DFT results

Within PBEsol, MoW₂Si₆ (C222, No. 21) (P = 16 GPa) is found to have a maximum distance from Mo to its first-shell neighbors of 2.617 Å and a dilatation ΔV/V of -5.903 %.
Within PBE, SnSi₂C₃ (P3m1, No. 156) is found to have an effective mass of electrons of 0.31 m_0.
L12 SnNi3 (Pm-3m) was studied in PBE (remark: doubtful), where its density of states within about 0.2 eV of the Fermi energy equals 0.511 states/eV per atom.
Within r2SCAN, YAuO₂ (P4mm, No. 99) (lattice fixed to that of AuInO₂) is found to have a density of states within about 0.2 eV of the Fermi energy of 0.317 states/eV per atom and a mean magnitude of the group velocity on the Fermi surface of 2.250 10⁵ m/s.
Within PBEsol, NiPtFeMn (Pmmm, No. 47) (applied [100]–[010] shear of +2.25%) is found to have a net magnetization of 0.00 μB/atom.
Within HSE06@PBE, a freestanding sheet of BiSbS₃ is found to have a calculated E_gap of 1.20 eV.
MnCrSi₂ (Pmn2₁, No. 31) was studied in PBEsol, where its atomic volume equals 11.6 Å³/atom.
Experimentally, Sb (R-3m) has a volume of 29.99 Å³/atom (78 K, diffraction). bcc Sb was studied in rVV10, where its atomic volume equals 28.4 Å³/atom.
MgGeSe₂ (P-6m2, No. 187) was studied in rVV10, where its calculated E_gap equals 0.00 eV.
Within r2SCAN, NiMnHo₂O₆ double perovskite (remark: 4f levels left out) is found to have a calculated gap between occupied and unoccupied bands at the sampled k-points (may overestimate the band gap, reported as 0 below 0.1 eV) of 1.81 eV.
ordered PbS₀.₂₅Se₀.₇₅ (P4/mmm, No. 123) ([001] axis strained uniaxially by -1.5%) was studied in PET-OMat-S (machine-learned potential), where its atomic volume equals 29.0 Å³/atom.
MnFeSn (P63/mmc) was studied in SevenNet-0 (machine-learned potential), where its minimum optical phonon frequency ω_min at the Γ point (imaginary modes negative) equals -63.64 cm^-1.
Within PBEsol, Sn₃HfO₈ (Cmmm, No. 65) (P = 1.5 GPa) is found to have a calculated E_gap of 0.97 eV.
NbInO₂Te₂ (P2₁, No. 4) ([001] axis strained uniaxially by -2%) was studied in PBEsol, where its calculated E_gap equals 0.40 eV.
Within r2SCAN, CdMnSe2 (Pm) (+3% biaxial strain in the (100) plane) is found to have an a of 7.171 Å, a length of lattice vector b of 4.386 Å, a length of lattice vector c of 7.565 Å, a volumetric mass density of 4.844 g cm⁻³, a mean distance to the closest neighbouring atom of 2.586 Å and a shortest Cd–neighbor distance in the first coordination shell of 2.651 Å.
Experimentally, GaP (F-43m) has an electron mass of 0.25 m_e (n-type, cyclotron mass, B along [100], pulsed-field cyclotron resonance). 3C-GaP ([110] axis strained uniaxially by -1%) was studied in r2SCAN, where its effective mass of electrons equals 0.31 m_0.
Mg3ZnO4 (C2/c) was studied in LDA, where its relative energy vs. the C2/m ordering with 42% heteroatomic pairs equals 0.025 meV atom⁻¹.
Within PBE, ordered In₀.₅Ga₀.₅P (P3m1, No. 156) (applied [11-20]–[1-100] shear of +4.5%) is found to have an energy difference ΔE with respect to the unstrained lattice of 5.356 meV atom⁻¹ and a σ_shear of 1.686 GPa.
Co₂FeSi₆ (P-3m1, No. 164) was studied in PBEsol, where its a equals 3.758 Å, its length of lattice vector c equals 9.249 Å, its volumetric mass density equals 5.024 g cm⁻³, its mean distance to the closest neighbouring atom equals 2.300 Å, its shortest Co–neighbor distance in the first coordination shell equals 2.292 Å and its maximum distance from Co to its first-shell neighbors equals 2.317 Å.
Within vdW-DF-cx, AlLuO₃ (C2/m, No. 12) (remark: doubtful: it includes the strain energy of another functional's geometry) is found to have a formation energy from the elements of -3.33 eV atom⁻¹.
Sn₃ZrTe₈ (R-3m, No. 166) was studied in LDA, where its density of states within about 0.4 eV of the Fermi energy equals 0.600 states/eV per atom.
ordered HgS₀.₈Te₀.₂ (I-4m2, No. 119) was studied in PET-OMat-S (machine-learned potential), where its bulk modulus B equals 45 GPa.
ordered Ga₀.₄Al₀.₆As (R3m, No. 160) (lattice fixed to that of In₂Al₃As₅) was studied in rSCAN, where its m_h* (harmonic average over directions) equals 0.162 m_0.
Ba3CrMn2O9 (R3m) was studied in PBE+U, where its a equals 5.729 Å and its length of lattice vector c equals 21.38 Å.
Within MACE-MPA-0 (machine-learned potential), Cd₆S₂Se₃Te (P31m, No. 157) is found to have an atomic volume of 29.8 Å³/atom.
MgCuF4 (Cmmm) was studied in PBE, where its net magnetization equals 0.17 μB/atom.
Within r2SCAN, Zr2CN (P4/mmm) (at 8 GPa) is found to have a density of states within about 0.2 eV of the Fermi energy of 0.227 states/eV per atom and a mean magnitude of the group velocity on the Fermi surface of 8.751 10⁵ m/s.
cubic K2TeCl6 (Fm-3m) (at 4 GPa) was studied in PBEsol, where its m_h* (harmonic average over directions) equals 1.276 m_0.
Bi₃SbSe₆ (R3m, No. 160) was studied in PET-MAD-S 1.6+D3(BJ) (machine-learned potential) (remark: without LO-TO splitting), where its maximum zone-center phonon frequency (no LO-TO splitting) equals 201 cm^-1.
Within LDA, Li8SiO6 (P63cm) is found to have a calculated E_gap of 4.91 eV.
Within WC, PdNi3Sn2Si2 (Pm) (-1.5% biaxial strain in the (001) plane) is found to have a density of states within about 0.2 eV of the Fermi energy of 0.490 states/eV per atom, an energy difference ΔE with respect to the unstrained lattice of 3.267 meV atom⁻¹ and a half-trace of the in-plane stress tensor (compression negative) of -2.029 GPa.
Within r2SCAN, spinel Rh₂MgO₄ (Fd-3m, No. 227) is found to have a bulk modulus B of 188 GPa.